DFT results

high-temperature BaO3Si was studied in r²SCAN, where its modulus of rigidity equals 31 GPa and its Young modulus equals 80 GPa.

Within AFQMC on the volume (with the RPA's size correction), NbO4Tl [P2/c, monoclinic] is found to have a bulk modulus from auxiliary-field quantum Monte Carlo of 151.5 GPa, a V0 (AFQMC) of 12.59 Å^3/atom and an auxiliary-field quantum Monte Carlo correction to the volume of -1.9 %.

Nb4CoSi [P4/mcc] was studied in PBEsol+DMFT at 600 K with a fixed double counting, paramagnetic, where its paramagnetic DMFT band gap equals 0.0 eV, its DMFT mass enhancement equals 1.13, its linear specific-heat coefficient γ (DMFT, per f.u.) equals 15.0 mJ/(mol K²), its largest instantaneous local magnetic moment along one axis from DMFT equals 1.74 μ_B and its maximum persistent local magnetic moment along one axis in the paramagnetic state (DMFT) equals 0.10 μ_B. Experimentally, Nb4CoSi (P4/mcc) has a band gap of 0 eV (a metal, no gap).

TiV3 [Fm-3m, cubic] was studied in r²SCAN, where its heat of formation equals 0.01 eV/atom.

Within derived from the RPA on the spins' coupling (on r2SCAN+U's orbitals), FeMnO6Y2 [P2_1/c, monoclinic] is found to have a ΔE_RPA = E(FM) − E(lowest antiparallel order) of 95 meV per magnetic atom.

O12ScY7 [C2/c, monoclinic] was studied in HSE06, where its calculated E_gap equals 5.54 eV.

elpasolite Cs2F6InK [Fm-3m, cubic] was studied in r²SCAN, where its heat of formation equals -3.02 eV/atom.

Within HSE06, Ag2MgGeS4 [I-4] is found to have a calculated smallest direct band-gap energy Eg,dir of 2.45 eV and a calculated Eg (with SOC) of 2.44 eV.